Computed values

Calculations on CsRbS [#129] with G0W0 from r²SCAN, before the exciton yield a calculated G0W0 band gap without excitonic effects of 3.89 eV.
Calculations on LuPtAl2 [Cmcm] with DFT-PBEsol yield a crystal density of 9.82 g/cm3 and a Fermi-level density of states of 0.36 per eV per atom.
Calculations on Zr3Ti3B2S4 [P3m1] with DFT-r2SCAN yield a modulus of rigidity of 112 GPa and a Young modulus of 270 GPa.
Calculations on RbMo₃O₈ [P-3m1] with DFT-HSE06 yield a calculated smallest valence-to-conduction band separation at the same k-point of 2.03 eV.
With DFT-r2SCAN, we obtain for ScTiO2(AsO4) [Pna21] an atomic volume of 12.2 Å³ per atom.
Calculations on KCaCl3 [R3c] with DD-r²SCANH yield an E<sub>g</sub>^dir − E<sub>g</sub> (DD-r2SCANH) of 0.00 eV.
With DFT-r2SCAN, we obtain for NaErO<sub>2</sub> [#15] (remark: 4f levels left out) a calculated band gap E<sub>g</sub> of 5.04 eV.
Calculations on Ni<sub>2</sub>Sc<sub>3</sub>B<sub>2</sub>N<sub>3</sub> [#139] with DFT-r2SCAN yield a bulk modulus K of 215 GPa.
Calculations on K<sub>2</sub>TcOF<sub>4</sub> [#123] with DFT-HSE06 yield a max. atomic moment of 1.54 μ_B, a magnetization of 0.00 T and a FM stabilisation energy against the most favourable competing order of -315 meV per magnetic atom.
Calculations on KVMoF<sub>6</sub> [#99] with r²SCAN+U+rVV10 yield a calculated smallest valence-to-conduction band separation at the same k-point of 0.93 eV.
Calculations on SrSiS<sub>3</sub> [#19] (start: r²SCAN) with GW (G0W0 from r²SCAN) yield a calculated band gap E<sub>g</sub> of 5.00 eV.
With PBE+U, we obtain for CaLa<sub>3</sub>Co<sub>4</sub>O<sub>12</sub> [#204] a net magnetization of 0.35 Bohr magnetons per atom.
With DFT-r2SCAN, we obtain for Fe<sub>9</sub>Co<sub>16</sub>Si<sub>7</sub> [#225] a max. atomic moment of 3.21 μ_B, a magnetization of 1.70 T, an abs((N_↑ − N_↓)/(N_↑ + N_↓)) at E<sub>F</sub> of 53 % and a FM stabilisation energy against the most favourable competing order of 45 meV per magnetic atom.
With DFT-r2SCAN, we obtain for Cs2VO2(AsO4) [Pmc21] an atomic volume of 19.4 Å³ per atom.
With an optimally tuned hybrid with spin-orbit coupling, we obtain for defect chalcopyrite CdAl2Se4 [I-4] a calculated band gap E<sub>g</sub> of 3.66 eV. In experiments on it, the band gap is 2.95 eV (single crystal, 295 K, transmittance and reflectance).
With G0W0 from r²SCAN, before the exciton, we obtain for RbSiH3 [P21/m] a calculated G0W0 band gap without excitonic effects of 4.00 eV.
With r²SCAN+rVV10, we obtain for RhTe<sub>6</sub>Br<sub>3</sub> [#167] an E<sub>f</sub> of -0.35 eV atom⁻¹.
With DFT-r2SCAN, we obtain for Th<sub>4</sub>Ni<sub>4</sub>Si<sub>7</sub> [#63] a crystal density of 8.47 g/cm3, a formation energy with respect to competing phases of 7 meV/atom, a crystal binding energy relative to isolated atoms of 5.87 eV atom⁻¹ and a Fermi-level density of states of 0.41 per eV per atom.
With DFT-PBE, we obtain for A15 Mo<sub>3</sub>Al [#223] an atomic volume of 15.3 Å³ per atom.
With DFT-HSE06, we obtain for IrTeBr [#160] a calculated band gap E<sub>g</sub> of 2.02 eV.
With DFT-r2SCAN, we obtain for mercuric fluoride [#119] an E<sub>f</sub> of -1.44 eV atom⁻¹. Measurements on HgF2 (Fm-3m) find a formation enthalpy of -405 kJ/mol, or -1.4 eV/atom (298 K).
Calculations on Sr₂UTe₃ [C2/m] with DFT-PBE yield a max. atomic moment of 2.88 μ_B, a magnetization of 0.00 T, an abs((N_↑ − N_↓)/(N_↑ + N_↓)) at E<sub>F</sub> of 0.0 % and a FM stabilisation energy against the most favourable competing order of -6 meV per magnetic atom.
With DFT-PBE, we obtain for ZrVMo [Imma] a crystal density of 7.55 g/cm3, a formation energy with respect to competing phases of -41 meV/atom, a crystal binding energy relative to isolated atoms of 6.08 eV atom⁻¹ and a Fermi-level density of states of 1.20 per eV per atom.
Calculations on Sr<sub>2</sub>MnO<sub>3</sub>F [#129] with r²SCAN+U+rVV10 yield an E<sub>f</sub> of -3.03 eV atom⁻¹.
Calculations on MnTiO<sub>4</sub> [#113] (element: H) with r²SCAN+U yield a mean binding energy of hydrogen in the interstices of 1.12 eV atom⁻¹, a volume expansion upon H insertion of 6.0 %, a hydrogen uptake in atoms per formula unit of 0.5, an energy above the convex hull of competing phases when fully loaded with hydrogen of 31 meV/atom and an avg. E<sub>bind</sub> of H inserted into the host of 1.12 eV.
With G0W0 from r²SCAN, we obtain for LaHo<sub>3</sub>S<sub>6</sub> [#11] (remark: 4f levels left out) a smallest direct quasiparticle gap from G0W0 on top of r2SCAN of 2.33 eV and an energy of the minimum direct gap above E<sub>g</sub> in r²SCAN-based G₀W₀ of 0.00 eV.
Calculations on MnMoO<sub>4</sub>·H<sub>2</sub>O [#15] with r²SCAN+U+rVV10 yield an atomic volume of 12.2 Å³ per atom.
Calculations on Zr<sub>5</sub>Os<sub>3</sub>O [#193] with DFT-r2SCAN yield a calculated band gap E<sub>g</sub> of 0.00 eV.
With r²SCAN+rVV10, we obtain for Na<sub>2</sub>MnGe<sub>2</sub>Se<sub>6</sub> [#140] an atomic volume of 25.9 Å³ per atom. Experiment gives it a volume of 26.19 Å³/atom (153 K, diffraction).
Calculations on Cu<sub>2</sub>BeGeSe<sub>4</sub> [#121] with HSE06 with spin-orbit coupling yield a calculated band gap E<sub>g</sub> of 0.63 eV.
Calculations on MgMnInTe<sub>3</sub> [#156] with r²SCAN+rVV10 yield a calculated smallest valence-to-conduction band separation at the same k-point of 0.85 eV.
Calculations on K<sub>2</sub>Fe<sub>2</sub>O(BO<sub>3</sub>)<sub>2</sub> [#150] with DFT-r2SCAN yield a net magnetization of 0.00 Bohr magnetons per atom.